DFT results

NdFeO3 [Pnma]; HSE06, on the structure from r²SCAN+U, of the electrons alone, at long wavelengths; birefringence Δn: 0.027; refractive index n: 2.266 [experiment: size of the birefringence 0.08 (single crystal, at 0-2.0 THz, between a and c axes, negligible temperature dependence, THz time-domain spectroscopy)]
Ba3 Mo1 N3 [P63/m, #176], (10-10) surface plane; r2SCAN meta-GGA; specific surface energy: 0.6 J m-2
wolframite-type magnesium tungstate [P2/c, #13]; r²SCAN+U, from the elastic constants; polycrystalline longitudinal sound velocity: 5.95 km s⁻¹; polycrystalline shear wave velocity vs: 3.19 km s⁻¹; Debye temperature (TD) derived from the elastic tensor: 473 K
Hg1 S4 Sn1 Tl2 [I-42m, #121], (310) surface plane; r²SCAN+rVV10 (remark: perhaps lowered by a distortion); specific surface energy: 0.4 J m-2
hafnium silicate [I41/amd, #141]; r²SCAN0; mean atomic volume: 11 Å³ per atom [experiment: volume 10.73 Å³/atom (diffraction)]
Ba2 Cd6 Sn3 [P-62m, #189], (10-10) surface plane; r2SCAN meta-GGA; specific surface energy: 0.6 J m-2
Co19Si8B4 [C2]; r2SCAN meta-GGA; bulk elastic modulus: 236 GPa
Ge2 Pd1 Y1 [Immm, #71]; r2SCAN meta-GGA; G: 50 GPa; Young's modulus of elasticity: 129 GPa
Ge1 S3 Y4 [Pm-3m, #221], spin-orbit: if heavy; phonons alone in r²SCAN, at 300 K; phonon-limited electrical resistivity at 300 K (r2SCAN, including any spin-orbit correction): 25.95 uOhm cm; electron mean free path λ at 300 K (r2SCAN, with any SOC correction): 7.8 nm
Ag2 Ga1 Te3 [Cc, #9], (100) surface plane; r²SCAN+rVV10; specific surface energy: 0.5 J m-2
B2 Mg1 O6 Sr2 [C2/m, #12], (001) surface plane; r²SCAN+rVV10; ionization energy: 4.2 eV
GaAl3P4 [P-43m]; full matrix elements in PBEsol, on HSE06's bands; μp (full-matrix-element calculation): 120 cm2/V·s
Cr1 O6 Ti2 [C2/m, #12]; r²SCAN+U; calculated minimum direct band gap: 0.09 eV
pyrochlore Y2Hf2O7 [Fd-3m]; G₀W₀@r²SCAN (with r²SCAN's spin-orbit coupling added); smallest vertical gap minus band gap by single-shot GW including spin-orbit effects: 0.00 eV
TeSe [P1], (010) surface; r²SCAN+rVV10; specific surface energy: 0.2 J m-2
C3 N3 Rh1 Sr3 [P63/m, #176]; Boltzmann equation in r²SCAN; proportion of κL due to wave-like phonon tunnelling at 300 K (Boltzmann equation, r2SCAN): 13.83 %; lattice thermal conductivity anisotropy ratio κ_max/κ_min at 300 K (BTE, r2SCAN): 1.70; lattice thermal conductivity along the least conductive direction at 300 K (BTE, r2SCAN): 1.46 W/m-K; ⟨Γ/ω⟩ (phonon BTE, r2SCAN, 300 K): 4.75 %; average κL at 300 K (BTE, r2SCAN): 1.81 W/m-K